| Crystal | Space group | Case | Method | Remark | Result | expt. |
|---|---|---|---|---|---|---|
| SbSeBr (antimony selenobromide) | R3m | - | PET-OMat-S+D3(BJ) (machine-learned potential) | - | mean κ_lat (T = 300 K) 1.834 W/(m·K); 300 K lattice thermal conductivity (LTC) transverse to the c axis 2.444 W/(m·K); c-axis lattice thermal conductivity at 300 K 0.615 W/(m·K); average lattice thermal conductivity of the isotopically pure crystal at 300 K 1.844 W/(m·K) | - |
| LiSr2CuO4 | P4/mmm | - | r2SCAN | - | mean κ_lat (T = 300 K) 6.398 W/(m·K); 300 K lattice thermal conductivity (LTC) transverse to the c axis 5.811 W/(m·K); c-axis lattice thermal conductivity at 300 K 7.572 W/(m·K); average lattice thermal conductivity of the isotopically pure crystal at 300 K 6.458 W/(m·K) | - |
| SiSe2 | I-42d | - | PET-MAD-S 1.6 (machine-learned potential) | - | mean κ_lat (T = 300 K) 6.774 W/(m·K); 300 K lattice thermal conductivity (LTC) transverse to the c axis 6.197 W/(m·K); c-axis lattice thermal conductivity at 300 K 7.927 W/(m·K); average lattice thermal conductivity of the isotopically pure crystal at 300 K 7.112 W/(m·K) | - |
| TiGeO4 | I-4m2 | biaxial ε_∥ = +1%, (001) plane | PET-OMAD-S (machine-learned potential) | - | mean κ_lat (T = 300 K) 16.60 W/(m·K); 300 K lattice thermal conductivity (LTC) transverse to the c axis 18.10 W/(m·K); c-axis lattice thermal conductivity at 300 K 13.61 W/(m·K); average lattice thermal conductivity of the isotopically pure crystal at 300 K 16.83 W/(m·K) | - |
| Al3B2P5 | Imm2 | - | PET-OMat-S (machine-learned potential) | - | mean κ_lat (T = 300 K) 39.96 W/(m·K); average lattice thermal conductivity of the isotopically pure crystal at 300 K 40.30 W/(m·K) | - |
| 3C-silicon carbide | F-43m | - | PBEsol | - | mean κ_lat (T = 300 K) 473.0 W/(m·K); average lattice thermal conductivity of the isotopically pure crystal at 300 K 551.4 W/(m·K) | thermal conductivity = 490 W/(m K) (β) |
| zinc-blende beryllium sulfide | F-43m | - | r2SCAN | - | mean κ_lat (T = 300 K) 150.2 W/(m·K); average lattice thermal conductivity of the isotopically pure crystal at 300 K 163.5 W/(m·K) | - |
| Mg3ZnO4 | C2/m | -0.75% biaxial strain in the (100) plane | r2SCAN | - | mean κ_lat (T = 300 K) 17.25 W/(m·K); average lattice thermal conductivity of the isotopically pure crystal at 300 K 18.05 W/(m·K) | - |
| GeSi5 | Imm2 | [010] axis strained uniaxially by -0.75% | PET-MAD-S 1.6 (machine-learned potential) | - | mean κ_lat (T = 300 K) 65.17 W/(m·K); average lattice thermal conductivity of the isotopically pure crystal at 300 K 71.73 W/(m·K) | - |
| wurtzite MgSe | P63mc | - | PBEsol | - | mean κ_lat (T = 300 K) 16.08 W/(m·K); 300 K lattice thermal conductivity (LTC) transverse to the c axis 14.98 W/(m·K); c-axis lattice thermal conductivity at 300 K 18.27 W/(m·K); average lattice thermal conductivity of the isotopically pure crystal at 300 K 17.14 W/(m·K) | - |
| Ga2STe2 | Imm2 | - | PET-OMAD-S (machine-learned potential) | - | mean κ_lat (T = 300 K) 3.963 W/(m·K); average lattice thermal conductivity of the isotopically pure crystal at 300 K 4.035 W/(m·K) | - |
| NaRhO2 | Fd-3m | - | r2SCAN | - | mean κ_lat (T = 300 K) 26.89 W/(m·K); average lattice thermal conductivity of the isotopically pure crystal at 300 K 26.90 W/(m·K) | - |
| CaZn2As2 | P-3m1 | -3% biaxial strain in the (0001) plane | PET-OMAD-S (machine-learned potential) | - | mean κ_lat (T = 300 K) 4.638 W/(m·K); 300 K lattice thermal conductivity (LTC) transverse to the c axis 5.101 W/(m·K); c-axis lattice thermal conductivity at 300 K 3.711 W/(m·K); average lattice thermal conductivity of the isotopically pure crystal at 300 K 4.685 W/(m·K) | - |
| m-zirconia | - | - | PET-OMAD-S (machine-learned potential) | - | mean κ_lat (T = 300 K) 9.063 W/(m·K); average lattice thermal conductivity of the isotopically pure crystal at 300 K 9.152 W/(m·K) | thermal conductivity = 7.1 W/(m K) (monoclinic, ceramic, 298 K, undoped) |
| cubic boron arsenide | F-43m | [001] axis strained uniaxially by +2% | PET-OMAD-S+D3(BJ) (machine-learned potential) | - | mean κ_lat (T = 300 K) 671.9 W/(m·K); 300 K lattice thermal conductivity (LTC) transverse to the c axis 665.3 W/(m·K); c-axis lattice thermal conductivity at 300 K 685.2 W/(m·K); average lattice thermal conductivity of the isotopically pure crystal at 300 K 723.4 W/(m·K) | BAs (zincblende, F-43m): thermal conductivity = 1000 W/(m K) (single crystal, grown by chemical vapor transport); unstrained BAs (F-43m): thermal conductivity = 1500 W/(m K) (295 K, nanosecond TDTR); unstrained BAs (zincblende, F-43m): thermal conductivity = 1300 W/(m K) (single crystal, 298 K, nearly defect-free) |
| Mg2Zn3O5 | I4/mmm | - | r2SCAN | - | mean κ_lat (T = 300 K) 13.83 W/(m·K); 300 K lattice thermal conductivity (LTC) transverse to the c axis 15.27 W/(m·K); average lattice thermal conductivity of the isotopically pure crystal at 300 K 14.07 W/(m·K) | - |
| Ga3B2Sb5 | Imm2 | - | PET-MAD-S 1.6+D3(BJ) (machine-learned potential) | - | mean κ_lat (T = 300 K) 33.31 W/(m·K); average lattice thermal conductivity of the isotopically pure crystal at 300 K 34.14 W/(m·K) | - |
| CuPN2 | I-42d | - | r2SCAN | doubtful: two programs disagree under PBEsol | mean κ_lat (T = 300 K) 16.48 W/(m·K); 300 K lattice thermal conductivity (LTC) transverse to the c axis 15.77 W/(m·K); average lattice thermal conductivity of the isotopically pure crystal at 300 K 16.54 W/(m·K) | - |
| zinc-blende InP | F-43m | +2.4% shear strain between [110] and [001] | PET-OMAD-S (machine-learned potential) | - | mean κ_lat (T = 300 K) 56.30 W/(m·K); average lattice thermal conductivity of the isotopically pure crystal at 300 K 56.83 W/(m·K) | unstrained InP (F-43m): thermal conductivity = 68 W/(m K) (300 K, handbook value) |
| Sr2CaMg6Sb6 | P-31m | - | r2SCAN | - | mean κ_lat (T = 300 K) 4.934 W/(m·K); 300 K lattice thermal conductivity (LTC) transverse to the c axis 5.027 W/(m·K); c-axis lattice thermal conductivity at 300 K 4.750 W/(m·K); average lattice thermal conductivity of the isotopically pure crystal at 300 K 4.995 W/(m·K) | - |
| cubic gallium antimonide | - | - | PBEsol | - | mean κ_lat (T = 300 K) 31.86 W/(m·K); average lattice thermal conductivity of the isotopically pure crystal at 300 K 32.72 W/(m·K) | thermal conductivity = 36 W/(m K) (300 K, handbook value) |
| kesterite-type Ag2ZnGeS4 | - | - | PET-OMat-S (machine-learned potential) | - | mean κ_lat (T = 300 K) 0.996 W/(m·K); 300 K lattice thermal conductivity (LTC) transverse to the c axis 1.019 W/(m·K); c-axis lattice thermal conductivity at 300 K 0.948 W/(m·K); average lattice thermal conductivity of the isotopically pure crystal at 300 K 1.000 W/(m·K) | - |
| RbNbTe2 | P-6m2 | - | PET-OMat-S (machine-learned potential) | - | mean κ_lat (T = 300 K) 3.299 W/(m·K); 300 K lattice thermal conductivity (LTC) transverse to the c axis 4.005 W/(m·K); c-axis lattice thermal conductivity at 300 K 1.886 W/(m·K); average lattice thermal conductivity of the isotopically pure crystal at 300 K 3.329 W/(m·K) | - |
| ordered Si0.2Ge0.8 | R3m | - | PET-OMat-S (machine-learned potential) | - | mean κ_lat (T = 300 K) 34.67 W/(m·K); 300 K lattice thermal conductivity (LTC) transverse to the c axis 39.70 W/(m·K); average lattice thermal conductivity of the isotopically pure crystal at 300 K 39.55 W/(m·K) | - |